First-principles data

rVV10 predicts that an ultrathin sheet of VTe₅ in Cmcm (1L) (remark: doubtful) has a spin polarisation in the vicinity of the Fermi level of 38.06 %.
N12-SX gives the (100) face of Ag₂ClBr in Fmm2 (t_film = 16.8 Å) (remark: doubtful: it includes the strain energy of another functional's geometry) an E_surf of 0.1 J/m^2.
DFT (r2SCAN) predicts that the point defect Ag_Pd⁰ (next to 6 Ag and 6 Pd) in Pd₅Ag₄ in I4/mmm (27 atoms/cell) has a mean outward relaxation of the nearest neighbours around the defect of 0.010 Å and a displacement d_max of the most displaced host atom of 0.015 Å.
DFT (r2SCAN) gives the (100) face of V₃Mo₈ in C2/m (t_film = 4.7 Å) a vacuum work function of 4.2 eV.
bond-order (force field) predicts that CdZnTe₂ in Pmc2₁ has a V/N of 31 Å³ per atom.
SevenNet-0 (machine-learned potential) predicts that CuSbS in Pnma has a ΔE_f of -0.2 eV/atom.
hybrid DFT (HSE06) gives the (110) face of Co₃Ga₂Al in P4/mmm (t_film = 6.0 Å) a vacuum work function of 4.7 eV.
hybrid DFT (HSE06) gives a (001) film of Cr2TeO6 (about 9 Å thick, with Se for the outermost O) a calculated electronic band gap of 0.0 eV.
DFT (r2SCAN) predicts that the (110) face of DyAu₂In in Fm3̄m (t_film = 4.9 Å) (remark: doubtful) has an electronic density of states near the Fermi level (within about 0.2 eV) of 0.903 states/eV per atom.
DFT-PBEsol gives AgCuGa₄ in P4/mmm a calculated electronic band gap of 0.0 eV.
SevenNet-l3i5 (machine-learned potential) predicts that a neutral O vacancy in BaPtBiO6 in P312 (27-atom cell, from the pure elements) has a formation enthalpy of 1.3 eV.
r2SCAN+SOC gives BaCaZn in P4/nmm (remark: doubtful: it includes the strain energy of another functional's geometry) a ΔE_f of -0.1 eV/atom.
r2SCAN+rVV10 predicts that the point defect Zn_Pd (site 1 of 2) in Pd₃Au₁₂In in P4/mmm (1-in-6 replacement) (remark: doubtful: it includes the strain energy of another functional's geometry) has a substitution energy E_sub of -0.1 eV.
DFT (r2SCAN) gives the point defect Zn_Ga in LaRhPdGa₂ in I4̄m2 (1-in-10 replacement) an electronic density of states near the Fermi level (within about 0.4 eV) of 0.581 states/eV per atom.
DFT-PBEsol gives the (100) face of Au₂InSn in Pmmn (t_film = 8.5 Å) an E_surf of 0.8 J/m^2.
hybrid DFT (HSE06) predicts that SrTiF6 in R-3m has a cell parameter a of 7.208 Å, a lattice parameter c of 7.048 Å, a mass per unit volume of 3.920 g/cm3, an average nearest-neighbor distance of 1.964 Å and an average distance between Sr and its 12 nearest neighbours of 2.748 Å.
hybrid DFT (HSE06) gives the (001) face of MnNi₅Zn₆ in Immm (t_film = 11.3 Å) (remark: doubtful: it includes the strain energy of another functional's geometry) an E_surf of 1.6 J/m^2.
OFR2 predicts that Pb substituting for In (site 2 of 3) in Cu4In3Sn in Pmm2 (1 in 12) (remark: doubtful: it includes the strain energy of another functional's geometry) has a substitution energy E_sub of 0.3 eV.
r2SCAN-L predicts that Sc₃Ir₂Ni in P4/mmm has an electronic density of states near the Fermi level (within about 0.2 eV) of 0.440 states/eV per atom.
DFT (r2SCAN) predicts that the point defect Ta_V in VRu₂Si in P4/mmm (1-in-8 replacement) has an electronic density of states near the Fermi level (within about 0.4 eV) of 0.568 states/eV per atom, a spin polarisation in the vicinity of the Fermi level of 73.79 % and a maximum local spin moment of 1.283 Bohr magnetons.
DFT (LDA) predicts that the (101̄0) face of HfTiN₂ in P3̄m1 (t_film = 6.2 Å) has an electronic density of states near the Fermi level (within about 0.2 eV) of 0.488 states/eV per atom.
HSE06+D3(BJ) predicts that HfS₃ in P2₁/m has a calculated largest E_g near the Fermi energy of 1.963 eV and a calculated energy gap between occupied and unoccupied states of 1.963 eV. When HfS3 (P21/m) is measured, the band gap is 2.45 eV (monoclinic P2_1/m, single crystal, UV-VIS absorption).
DFT-PBEsol predicts that the point defect Bi_Pb (site 7 of 9) in Pb₅Ge₃O₁₁ in P3 (1-in-15 replacement) (remark: doubtful: the moment doesn't fit the electron count, so bands are partly filled on this k-mesh) has a cell spin magnetic moment of 0.501 Bohr magnetons and a maximum local spin moment of 0.006 Bohr magnetons.
DFT (r2SCAN) gives FeInGaSe₄ in I4̄ a magnetic moment of 0.6 μ_B/atom.